| Formula | Symmetry | Case | Functional | Result | expt. |
|---|---|---|---|---|---|
| Na2 O6 Te1 Zr1 | P2_1/c, no. 14 | - | DFT (r2SCAN) | V/N 11.9 A^3/atom | - |
| CaCl2-type platinic oxide | - | - | DFT (r2SCAN) | density ρ 11.73 g/cc; formation energy ΔE_cp relative to the most competing phases -171 meV per atom; cohesive energy per atom 4.41 eV per atom | PtO2 (phase not stated): density 10200 kg/m³ (298 K) |
| Mo1 P2 Si2 Te2 | P-6m2, no. 187 | - | r²SCAN+rVV10 | formation energy per atom -0.23 eV per atom | - |
| F5 K2 Ni1 | P2_1/c, no. 14 | - | r²SCAN+U | shear elastic modulus 14 GPa; Young's modulus E 37 GPa | - |
| Ca1 Mg1 N1 | R-3m, no. 166 | - | DFT (PBEsol) | line resistivity at 8 nm linewidth and 300 K (square cross-section) 36.0 μΩ·cm | - |
| η-Ti3N2 | - | - | DFT (r2SCAN) | line resistivity at 8 nm linewidth and 300 K (square cross-section, r2SCAN) 49.6 μΩ·cm | - |
| Pd2Hg | Immm | - | DFT (PBEsol) | intrinsic resistivity at 300 K 2.7 μΩ·cm | - |
| In2 Sn17 | P1, no. 1 | - | DFT (r2SCAN) | high-frequency dielectric constant ε_∞ 20.55 | - |
| Mg1 Se2 Zn1 | I-42d, no. 122 | - | r²SCAN+rVV10 | formation energy per atom -1.13 eV per atom | - |
| LiAlSe2 | Pna21 | - | r²SCAN+D4 | formation energy per atom -1.25 eV per atom | - |
| Mg6Al6As8S15 | P2/m | gap: HSE06, wavelength: 589, thickness: 500 | r²SCAN+rVV10 with independent particles and HSE06's gap, where absorption reaches 1 per μm | photon energy at which the absorption coefficient reaches 1 μm⁻¹ 1.50 eV | - |
| Bi2 O1 S2 | P4/nmm, no. 129 | - | hybrid DFT (HSE06) | computed minimum vertical gap between the valence and conduction bands 1.30 eV | band gap 0.99 eV (tetragonal layered, CeOBiS2 type, powder, diffuse reflectance) |